Zr2Fe3Ga [P6_3/mmc] by GGA-PBE -> formation energy -0.39 eV per atom
Rb3FeSi2O7 [C2/c] by PBE+U -> formation energy -2.58 eV per atom
HfRuN2 [P3m1] by GGA-PBEsol -> density 11.31 g/cm³, lattice constant a 3.139 Å, lattice constant c 5.290 Å
Ru2PtAgAl [I4mm], +3% uniaxial strain along [110] by GGA-PBEsol -> volume 14.4 Å³ per atom
PdTeSe [P3m1] by r²SCAN -> density of states within about 0.2 eV of the Fermi level 0.464 states/eV per atom
Y2ScInN4 [I-4m2] by HSEsol -> calculated band gap 1.74 eV
YPb2TaO6 [Amm2], uniaxial strain ∥ [010]: +3% by GGA-PBE -> mean electron effective mass 0.47 electron masses
La2FeAlO6 [P4/mmm] by r²SCAN -> density of states within about 0.2 eV of the Fermi level 0.232 states/eV per atom, spin polarisation near the Fermi level -52.83 %
K2HfWF12 [Cmmm] by PBE0@PBE -> calculated smallest direct gap 5.494 eV
SnCdS2, 2D sheet, in the unit cell of SnCdSe2 by vdW-DF-cx -> hole mass (harmonic mean over directions) 0.649 m_e
berlinite (AlPO4), under 15 GPa by r²SCAN -> mean electron effective mass 0.46 electron masses
Zn4GeSiO8 [P3m1] by r²SCAN -> formation energy -1.91 eV per atom
Y2InBN4 [Cm] by GGA-PBE (remark: doubtful: the gap is so narrow that the bands may be inverted) -> mean electron effective mass 0.38 electron masses
TaTiIr2 [P4/mmm] by MACE-MPA-0 (machine-learned potential) -> volume 15.4 Å³ per atom
CoCu [P-6m2], under uniaxial strain of +1.6% in the [11-20] direction, other dimensions fixed by GGA-PBEsol (remark: doubtful) -> uniaxial stress, positive in tension 4.849 GPa
CsAuSe [Cmcm], biaxially strained by +2.25% in the (001) plane by GGA-PBEsol -> lattice constant a 7.300 Å, lattice constant b 8.807 Å, lattice constant c 6.791 Å, density 6.220 g/cm³, mean distance to the nearest neighbour 2.821 Å, shortest distance from Se to its first shell of neighbours 2.423 Å [measured: CsAuSe (Cmcm): a = 7.165, b = 8.625, c = 6.862 Å (diffraction, on the paper's own axes)]